Calculated properties

[DFT-HSE06] Ca2Sb2O7 (space group P21, #4): mean atomic volume = 13 Å^3/atom [lab value: Ca2Sb2O7 (Fd-3m): volume 12.27 Å³/atom (diffraction)]
[DFT-r2SCAN] MgZn4Se5 (magnesium zinc selenide) (space group Imm2, #44): mean atomic volume = 22 Å^3/atom
[DFT-HSE06] LiCuHgHfO4 (space group P2/m, #10): mean atomic volume = 13 Å^3/atom
[DFT-PBEsol] LaTiN2 (lanthanum titanium nitride) (space group P4/nmm, #129): mean atomic volume = 14 Å^3/atom